Within DFT-HSE06, CuLi₂O₂ in Immm is found to have a HSE06 band gap of 3.47 eV.
Within DFT-HSE06, RuKSe₂ in C2/c is found to have a HSE06 band gap of 0.70 eV.
Within DFT-HSE06, Cr₅RbTe₈ in C2/m is found to have a HSE06 band gap of 0.00 eV.
Within DFT-HSE06, Al₂MnO₄ spinel is found to have a HSE06 band gap of 4.59 eV.
SrEu(CO3)2 in R3m was studied in DFT-HSE06, where its HSE06 band gap equals 3.07 eV.
Within DFT-HSE06, NbV2O6 in P42/mnm is found to have a HSE06 band gap of 0.91 eV.
EuBeF4 in I41/a was studied in DFT-HSE06, where its HSE06 band gap equals 3.88 eV.
CoCs₂O₃ in C2/m was studied in DFT-HSE06, where its HSE06 band gap equals 3.06 eV.
GaNi₃Mg₂O₈ in R3m was studied in DFT-HSE06, where its HSE06 band gap equals 1.52 eV.
Ag₂Cs₂F₅ in P4/mmm was studied in DFT-HSE06, where its HSE06 band gap equals 0.00 eV.
Within DFT-HSE06, t-FeLiO₂ in Pna2₁ is found to have a HSE06 band gap of 4.64 eV.
Within DFT-HSE06, RuFeBa₃O₇ in I4mm is found to have a HSE06 band gap of 0.28 eV.
RhVAs in Pnma was studied in DFT-HSE06, where its HSE06 band gap equals 0.25 eV.
Within DFT-HSE06, FeCoCsO₄ in I4̄ is found to have a HSE06 band gap of 2.81 eV.
Mn₄Y₂O₇ in C2/m was studied in DFT-HSE06, where its HSE06 band gap equals 3.54 eV.
Mn₂O₃ in Imm2 was studied in DFT-HSE06, where its HSE06 band gap equals 1.22 eV. In the lab, Mn2O3 (ζ, perovskite, P-1) shows a band gap of 0.45 eV (direct).
CuNiO2 in P3121 was studied in DFT-HSE06, where its HSE06 band gap equals 2.41 eV. As measured, CuNiO2 (phase not stated) has a band gap of 2.4 eV (sol-gel film, grain size 115 nm).
Within DFT-HSE06, ScNi₃Li₄O₈ in R3̄m is found to have a HSE06 band gap of 1.61 eV.
ThMn₇O₁₂ in Im3̄ was studied in DFT-HSE06, where its HSE06 band gap equals 0.00 eV.
PdCoRb₂F₆ in Fm3̄m was studied in DFT-HSE06, where its HSE06 band gap equals 2.76 eV.
Within DFT-HSE06, Fe₂RbCl₆ in Fm3̄m is found to have a HSE06 band gap of 1.52 eV.
ReAg₃O₅ in R3̄ was studied in DFT-HSE06, where its HSE06 band gap equals 0.46 eV.
Ca2CuO2Cl2 in I4/mmm was studied in DFT-HSE06, where its HSE06 band gap equals 3.05 eV. Experiment gives it a band gap of 2.0 eV (single crystal, 77 K, scanning tunnelling spectroscopy).
Within DFT-HSE06, Eu2OsH6 in Fm-3m is found to have a HSE06 band gap of 2.07 eV.
CrGa₃Te₅ in P3m1 was studied in DFT-HSE06, where its HSE06 band gap equals 0.44 eV.
VCrO₃ in R3̄ was studied in DFT-HSE06, where its HSE06 band gap equals 2.75 eV.
Sr4Mn3O9 in Imm2 was studied in DFT-HSE06, where its HSE06 band gap equals 2.91 eV.
FeBaBr₄ in P4̄2₁c was studied in DFT-HSE06, where its HSE06 band gap equals 3.64 eV.
Within DFT-HSE06, CrCl in Fm-3m is found to have a HSE06 band gap of 0.06 eV.
Within DFT-HSE06, OsNiO₄ in P2/c is found to have a HSE06 band gap of 1.10 eV.
Within DFT-HSE06, OsLaBa₂O₆ in R3̄ is found to have a HSE06 band gap of 2.10 eV.
Within DFT-HSE06, Ti₃O₅ in C2/m is found to have a HSE06 band gap of 0.00 eV. When it is measured, the band gap is 0.3 eV (single crystal, 295 K, onset of optical conductivity from polarized reflectivity).